Hf3VC4 (space group #139) by BEEF-vdW => cell volume per atom 11.7 Å^3/atom
LaAlCO (space group P63mc) by r2SCAN => frequency of the lowest Γ-point optical mode (negative values denote imaginary frequencies) 84.63 cm-1, mean κ_lat (T = 300 K) 7.258 W/(m K), lattice thermal conductivity perpendicular to the c axis at 300 K 5.580 W/(m K), mean κ_lat of the monoisotopic crystal at T = 300 K 7.259 W/(m K)
Si (space group Ia-3), +1% biaxial strain in the (111) plane, other dimensions held by PET-MAD-S 1.6 (machine-learned potential) => ΔE vs. the undeformed cell 2.504 meV atom⁻¹, mean in-plane stress σ∥ (positive = tensile) 2.098 GPa
CaCd2Zn2Te5 (space group R3m), -1.5% uniaxial strain along [0001] by HSE06 => lattice parameter a 4.573 Å, lattice constant c 56.50 Å, calculated density 5.032 g cm⁻³, average nearest-neighbor distance ⟨dNN⟩ 2.749 Å, minimum first-shell coordination distance d_min of Ca 2.964 Å, distance from Ca to its farthest first-shell neighbor 3.083 Å
lead thiosilicate (space group #40) by DD-RSH-CAM => theoretical Eg (direct) 2.780 eV
CdZnS2 (space group #160) by r2SCAN => theoretical Eg (direct) 1.786 eV
Rb4Li2BiSb (space group #38), +3% uniaxial strain along [001] by PBEsol => cell volume per atom 39.6 Å^3/atom
chalcopyrite MgSiP2 (space group I-42d), +0.75% shear strain between [100] and [001] by HSE06 => theoretical Eg (direct) 1.994 eV; vs measured: unstrained MgSiP2 (chalcopyrite, I-42d): band gap 2.34 eV (UV-vis-NIR transmittance)
Li2CdI4 (space group #65) by PET-OMAD-S+D3(BJ) (machine-learned potential) => cell volume per atom 27.5 Å^3/atom
AgGaO2 (space group I-42d), +1.2% uniaxial strain along [110] by HSE06 => lattice parameter a 5.138 Å, lattice constant c 8.315 Å, calculated density 6.342 g cm⁻³, average nearest-neighbor distance ⟨dNN⟩ 1.982 Å, minimum first-shell coordination distance d_min of Ga 1.846 Å, distance from Ga to its farthest first-shell neighbor 1.847 Å
AgInAt4 (space group I-4), +1.6% biaxial strain in the (001) plane, other dimensions held by r2SCAN => theoretical energy band gap 1.74 eV
CdB2SiO6 (space group #148) by vdW-DF2 => theoretical Eg (direct) 4.620 eV